DFT (PBEsol) predicts that AuSbO4 (space group I-4) (remark: doubtful: two programs disagree under PBEsol) has an E_form of -0.67 eV atom⁻¹.

DFT (r2SCAN) predicts that TaV₂W₃ (space group Amm2) (on the lattice of TaNb2W3) has a ρ(300 K) of 19.6 μΩ-cm.

DFT (r2SCAN) predicts that Ga4Se7S (space group P1) (remark: doubtful) has an orientationally averaged effective hole mass (harmonic average) of 1.533 m_0.

DFT (PBEsol) predicts that VWRhPt (space group Pmmm) has a density of states N(E) averaged over approximately EF ± 0.2 eV of 0.542 states/eV per atom, a mean carrier speed at the Fermi energy of 5.853 10⁵ m/s, a Hill shear modulus of 165.3 GPa, a Young's modulus E in the Hill approximation of 418.6 GPa, a Poisson's ratio (Voigt–Reuss–Hill average) of 0.266 and a polycrystalline longitudinal sound velocity of 5.745 km/s.

PET-OMat-S (machine-learned potential) predicts that MgRuCuSn (space group F-43m) has a lowest zone-center optical phonon frequency (negative if imaginary) of 111.7 cm⁻¹.

evGW0@PBEsol predicts that NaBiHf₂O₆ (space group Imm2) (+2% uniaxial strain along [001], other dimensions held) has a computed Eg^dir of 4.892 eV.

SevenNet-0+D3(BJ) (machine-learned potential) predicts that CaSnO₃ (space group R3c) has a lowest zone-center optical phonon frequency (negative if imaginary) of 159.5 cm⁻¹.

Experiment gives unstrained Cu3SbS4 (I-42m) a volume of 19.49 Å³/atom (diffraction). optB88-vdW predicts that Cu₃SbS₄ (space group P4̄3m) (+1.2% uniaxial strain along [111]) has a mean atomic volume of 20.4 A^3/atom.

HSE12s gives LiZn3 (space group P63/mmc) a computed band gap of 0.00 eV.

optPBE-vdW gives VMnFeSn (space group F4̄3m) (on the lattice of TaMnFeSn) (remark: doubtful) a density of states N(E) averaged over approximately EF ± 0.2 eV of 1.248 states/eV per atom, a mean carrier speed at the Fermi energy of 2.000 10⁵ m/s, a spin polarization near the Fermi level of -21.99 % and a maximum local spin moment of 2.287 Bohr magnetons.

hybrid DFT (HSE06) predicts that ordered In₀.₄Ga₀.₄Al₀.₂P (space group I4̄m2) (on the lattice of In2Ga2AlAs5) has a computed band gap of 1.46 eV.

r²SCAN+D3(BJ) gives As₂Se₃ (space group C2/m) (+3% uniaxial strain along [100], other dimensions held) an average nearest-neighbor distance of 2.475 angstrom, a shortest As–neighbor distance in the first coordination shell of 2.417 angstrom and a maximum distance from As to its first-shell neighbors of 2.882 angstrom.